We ran r²SCAN on orthorhombic F9K5Pa in Cmc21 and found that its calculated band-gap energy is 1.1 eV.
We ran HSE06 on triclinic C32H28Br2N8O2 in P-1 and found that its calculated band-gap energy is 3.6 eV.
We ran r²SCAN on orthorhombic GeLi2Se4Si in Pmn21 and found that its calculated band-gap energy is 1.6 eV.
We ran HSE06 on triclinic vanadium sesquioxide in P-1 and found that its calculated band-gap energy is 2.4 eV. Measurements on V2O3 (C2/c) find a band gap of 0.6 eV (at an unstated temperature).